DFT results

## IrAuS4 in P2/m, +2.25% biaxial strain in the (001) plane, other dimensions held
HSE06 hybrid DFT results
calculated VBM–CBM gap: 1.2 eV

## ordered Cd0.75Hg0.25Se in Pm, biaxial ε∥ = -1.2%, (100) plane
PBE0 results
calculated VBM–CBM gap: 1.7 eV

## SnSb2O6 in C2/c
HSE06 hybrid DFT results
calculated VBM–CBM gap: 0.3 eV

## Rh4CoCr2V in I4/mmm
r2SCAN meta-GGA results
remark: doubtful
calculated VBM–CBM gap: 0.0 eV

## TiBi2SrO6 in R3, under an applied pressure of 6 GPa
TPSSh results
calculated VBM–CBM gap: 3.7 eV

## AlAgGeS4 in I-4, uniaxial [001] strain of +2%
DFT (PBEsol) results
calculated VBM–CBM gap: 2.0 eV

## MnNaAs in P4/nmm, under an applied pressure of 4.5 GPa
PBEsol+DMFT results
calculated VBM–CBM gap: 0.0 eV

## CoPt2Fe3Mn2 in Pmm2
HSE06 hybrid DFT results
calculated VBM–CBM gap: 0.0 eV

## PdRuV6 in Pm-3
DFT (PBEsol) results
calculated VBM–CBM gap: 0.0 eV

## rhombohedral double perovskite TaBiBa2O6, under an applied pressure of 6 GPa
r2SCAN meta-GGA results
calculated VBM–CBM gap: 2.8 eV
measured: TaBiBa2O6 (R-3): band gap 3.2 eV (film, 40 nm, optical absorption)

## Sc2TiZnN in P4/mmm
N12-SX results
calculated VBM–CBM gap: 0.0 eV

## Al2Fe7 in P-3m1, under an applied pressure of 10 GPa
DFT (PBEsol) results
calculated VBM–CBM gap: 0.0 eV